First-principles data

1. triclinic ordered AuI₁.₅Cl₀.₅ (P1̄), (11̄0) surface: r2SCAN+rVV10 (remark: perhaps lowered by a distortion) E_surf 0.23 J m-2
2. Ba2CaP2 (P21/c): HSE06 theoretical E_gap 2.18 eV
3. Nb7V (I4/mmm): r2SCAN net magnetization 0.00 μB per atom
4. scheelite-type BaMoO4 (I41/a): r2SCAN+U net magnetization 0.00 μB per atom
5. trigonal Ba₂(BO₃)Br (P3̄m1): r2SCAN theoretical density 4.68 g/cm³, energy above the convex hull of competing phases -18 meV per atom, atomisation energy per atom 5.84 eV atom⁻¹
6. Sr3AlO4F (I4/mcm): r2SCAN theoretical density 4.86 g/cm³, energy above the convex hull of competing phases -20 meV per atom, atomisation energy per atom 5.71 eV atom⁻¹
7. K2NaAlP2 (Ibam): r2SCAN net magnetization 0.00 μB per atom
8. tetragonal MnFe₇ (I4/mmm), (001) surface: r2SCAN E_surf 1.94 J m-2
9. Ca2FeAlO5 (Ima2): r2SCAN modulus of rigidity 72 GPa, Young's modulus of elasticity 185 GPa [experimental value: Young's modulus = 125 GPa]
10. trigonal Ti₄MoCo (P3m1): r2SCAN modulus of rigidity 40 GPa, Young's modulus of elasticity 109 GPa
11. tetragonal NaAlS₂ (I4̄2d): r2SCAN+rVV10 net magnetization 0.00 μB per atom
12. scheelite-type CaMoO4 (I41/a), no spin: r2SCAN V/N 12.9 Å³ per atom [experimental value: CaMoO4 (I41/a): volume = 12.99 Å³/atom (298 K, diffraction)]
13. FeCo3Al2 (P4/mmm), (102) surface: r2SCAN electron work function 4.42 eV
14. cubic Cd₃BeTe₄ (P4̄3m): HSE06 theoretical E_gap 2.10 eV
15. ZnNi9O10 (P-1): HSE06 theoretical E_gap 4.13 eV
16. BaSr2AlO4F (I4/mcm), (100) surface: r2SCAN E_surf 1.05 J m-2
17. half-Heusler ZrPtSn: r2SCAN V/N 21.6 Å³ per atom
18. orthorhombic Co₃Al₂Ge₂ (Immm): r2SCAN ΔEf -0.25 eV atom⁻¹
19. tetragonal ordered ZnTe₀.₂Se₀.₈ (I4̄m2): HSE06 theoretical E_gap 2.11 eV
20. rock-salt MnO (Fm-3m), start: r²SCAN: spin-polarised G0W0 from r2SCAN lowest empty d level relative to the conduction band minimum (G0W0 on top of r²SCAN) 1.78 eV
21. monoclinic HfSe₂S (P2₁/m): r2SCAN ΔEf -1.25 eV atom⁻¹
22. Hf2Pt3Cu (P4mm), (111) surface: r2SCAN E_surf 1.82 J m-2
23. monoclinic CuCd₂AlSe₄ (Cm): r2SCAN modulus of rigidity 19 GPa, Young's modulus of elasticity 51 GPa
24. Cu4Mo5O17 (P-1): r2SCAN ΔEf -1.72 eV atom⁻¹
25. monoclinic FeSiB (C2/m): r2SCAN bulk modulus B0 213 GPa
26. β-copper(II) hypophosphite: HSE06 theoretical minimum direct band gap 4.31 eV
27. trigonal CaMnSe₂ (P3m1): r2SCAN+rVV10 bulk modulus B0 48 GPa
28. monoclinic lithium hexatitanate (Li₂Ti₆O₁₃) (C2/m): r2SCAN net magnetization 0.00 μB per atom
29. triclinic V₄Mo₂O₁₃ (P1): r2SCAN+U (remark: the magnetic order is undecided) net magnetization 0.32 μB per atom
30. Heusler Pd₂MnAl: r2SCAN V/N 14.5 Å³ per atom
31. monoclinic Cu₂HgSnTe₃Se (Cm): HISS theoretical HISS band gap 0.54 eV, theoretical HISS minimum direct gap minus fundamental gap 0.06 eV
32. Ruddlesden-Popper Ba2SnO4 (I4/mmm): the RPA on the volume (on r2SCAN's orbitals) volume in the random-phase approximation 16.31 Å³ per atom [experimental value: volume = 16.17 Å³/atom (diffraction)]